Calculated properties

Within DFT-r2SCAN, ZnO [R3m] is found to have a pressure coefficient of the highest-frequency mode of 4.7 cm-1/GPa, a Grüneisen parameter γi of the highest-wavenumber mode of 1.26, a lowest Grüneisen parameter among modes from 50 cm-1 upward of -1.7 and a modulus of volume elasticity of 150 GPa. In the lab, ZnO (P63mc) shows a bulk modulus of 143.6 GPa (ultrasonics).

Within DFT-r2SCAN, ScFe6Ga6 [Immm] is found to have a pressure coefficient of the highest-frequency mode of 5.0 cm-1/GPa, a Grüneisen parameter γi of the highest-wavenumber mode of 2.01, a lowest Grüneisen parameter among modes from 50 cm-1 upward of 1.0 and a modulus of volume elasticity of 126 GPa.

BiTaO4 [Pnna] was studied in DFT-r2SCAN, where its pressure coefficient of the highest-frequency mode equals 4.5 cm-1/GPa, its Grüneisen parameter γi of the highest-wavenumber mode equals 0.52, its lowest Grüneisen parameter among modes from 50 cm-1 upward equals -3.3 and its modulus of volume elasticity equals 105 GPa.

Within DFT-r2SCAN, ordered Cd0.2Zn0.8Se [R3m] is found to have a pressure coefficient of the highest-frequency mode of 4.7 cm-1/GPa, a Grüneisen parameter γi of the highest-wavenumber mode of 1.20, a lowest Grüneisen parameter among modes from 50 cm-1 upward of -1.1 and a modulus of volume elasticity of 61 GPa.

Within r²SCAN+rVV10, InP is found to have a pressure coefficient of the highest-frequency mode of 5.6 cm-1/GPa, a Grüneisen parameter γi of the highest-wavenumber mode of 1.32, a lowest Grüneisen parameter among modes from 50 cm-1 upward of 1.32 and a modulus of volume elasticity of 71 GPa. Experiment gives it a bulk modulus of 72.5 GPa.

ordered GeSe0.5S0.5 [R3m] was studied in r²SCAN+rVV10, where its pressure coefficient of the highest-frequency mode equals -12.8 cm-1/GPa, its Grüneisen parameter γi of the highest-wavenumber mode equals -0.51, its lowest Grüneisen parameter among modes from 50 cm-1 upward equals -0.51 and its modulus of volume elasticity equals 14 GPa.

ordered Hf0.75Zr0.25O2 [I-42m] was studied in DFT-r2SCAN, where its pressure coefficient of the highest-frequency mode equals 1.9 cm-1/GPa, its Grüneisen parameter γi of the highest-wavenumber mode equals 0.51 and its modulus of volume elasticity equals 191 GPa.

Within r²SCAN+U, Na2Mn(SO4)2·2H2O [P21/c] is found to have a pressure coefficient of the highest-frequency mode of -23.4 cm-1/GPa, a Grüneisen parameter γi of the highest-wavenumber mode of -0.31, a lowest Grüneisen parameter among modes from 50 cm-1 upward of -0.37 and a modulus of volume elasticity of 44 GPa.

Within DFT-r2SCAN, Mn3Co4Al [I4/mmm] is found to have a pressure coefficient of the highest-frequency mode of 3.2 cm-1/GPa, a Grüneisen parameter γi of the highest-wavenumber mode of 1.80, a lowest Grüneisen parameter among modes from 50 cm-1 upward of 1.35 and a modulus of volume elasticity of 201 GPa.

Within r²SCAN+rVV10, 2H-MoS2 [P63/mmc] is found to have a pressure coefficient of the highest-frequency mode of 3.8 cm-1/GPa, a Grüneisen parameter γi of the highest-wavenumber mode of 0.28, a lowest Grüneisen parameter among modes from 50 cm-1 upward of 0.13 and a modulus of volume elasticity of 35 GPa. Measurements on MoS2 (P63/mmc) find a bulk modulus of 53.4 GPa (powder, energy-dispersive synchrotron XRD in a diamond anvil cell).

Within DFT-r2SCAN, K2Se2O7 [C2/c] is found to have a pressure coefficient of the highest-frequency mode of 7.0 cm-1/GPa, a Grüneisen parameter γi of the highest-wavenumber mode of 0.19, a lowest Grüneisen parameter among modes from 50 cm-1 upward of -0.01 and a modulus of volume elasticity of 26 GPa.

HfVSi [P4/nmm] was studied in DFT-r2SCAN, where its pressure coefficient of the highest-frequency mode equals 3.2 cm-1/GPa, its Grüneisen parameter γi of the highest-wavenumber mode equals 1.40, its lowest Grüneisen parameter among modes from 50 cm-1 upward equals 1.04 and its modulus of volume elasticity equals 171 GPa.